First-principles data

r2SCAN run on BCsH4 (F-43m) finished: ε(0) = 5
r2SCAN run on elpasolite (AlF6K2Na) finished: ε(0) = 6
r2SCAN run on 6H-CSi finished: ε(0) = 10 [measured: static permittivity 10 (6H, 300 K)]
PBEsol run on BeF4H4Mg3 (C2) finished: ε(0) = 3
r2SCAN run on NiAs-type MgTe (P63/mmc), +3% biaxial strain in the (11-20) plane finished: ε(0) = 24 [measured: unstrained MgTe (β, wurtzite, P63mc): static permittivity 6.1]
PBEsol run on AuBaPSr (F-43m) (remark: doubtful) finished: ε(0) = 40
PBEsol run on BrClF4HfK2 (Cm), at 6 GPa finished: ε(0) = 7
PBEsol run on KNa3Cu2As2 (Pm) (remark: doubtful) finished: ε(0) = 16
r2SCAN run on GeO4Ti (I41/a) finished: ε(0) = 27
r2SCAN run on K4AuBr2Cl (P2/m), on the lattice of Rb4AuBr2Cl finished: ε(0) = 8
PBEsol run on Al2S2Se (Cc) finished: ε(0) = 9
PBEsol run on BaO3Zn2 (Immm) finished: ε(0) = 27
r2SCAN run on LaO4Ta (Cmc21) finished: ε(0) = 47 [measured: LaO4Ta (monoclinic P21/c): static permittivity 21.2 (ceramic, 300 K, infrared reflectivity fit)]
r2SCAN run on RbTe (Pbam) (remark: doubtful) finished: ε(0) = 9
PBEsol run on C3Ca3Se (P-6m2) finished: ε(0) = 18
PBEsol run on CaInGeH (P3m1) (remark: doubtful) finished: ε(0) = 31
PBEsol run on BeCdZn2Te4 (R3m) (remark: doubtful) finished: ε(0) = 11
r²SCAN+D3(BJ)-ATM run on F6GeLiRb (P312) finished: ε(0) = 5
PBEsol run on Mg2Zn2Se3S (C2) finished: ε(0) = 8
PBEsol run on AsS3ScSe (P1) (remark: doubtful) finished: ε(0) = 18
r2SCAN run on BaF6Pb (R-3) finished: ε(0) = 10
GAM run on Sc2Se3 (C2/m) (remark: doubtful) finished: ε(0) = 30
PBEsol run on GaIn3S4Te2 (P1) (remark: doubtful) finished: ε(0) = 13
PBEsol run on Cd2Zr3O8 (C2/m), -1.6% uniaxial strain along [001] finished: ε(0) = 19
PBEsol run on Al5P2As2Sb (Imm2) (remark: doubtful) finished: ε(0) = 12
r2SCAN run on MgCdSeS (Cc) finished: ε(0) = 8
r2SCAN run on gamma-NOTa, -2.4% biaxial strain in the (001) plane, other dimensions held finished: ε(0) = 28
r2SCAN run on CsRb2NbSe3Te (Cm) finished: ε(0) = 8
r2SCAN run on Ruddlesden-Popper O4Sr2Ti, +2.4% shear strain between [110] and [001] finished: ε(0) = 59 [measured: unstrained O4Sr2Ti (tetragonal Ruddlesden-Popper n=1, I4/mmm): static permittivity 39.41 (ceramic, Hakki-Coleman dielectric resonator)]
r2SCAN run on Cd2N4SiSn (I-4), on the lattice of Zn2SnSiN4 finished: ε(0) = 9
r²SCAN+D3(BJ)-ATM run on Mg3O4Zn (Pm) finished: ε(0) = 6
PBEsol run on Al3Ga2N6Sc (P3m1) finished: ε(0) = 10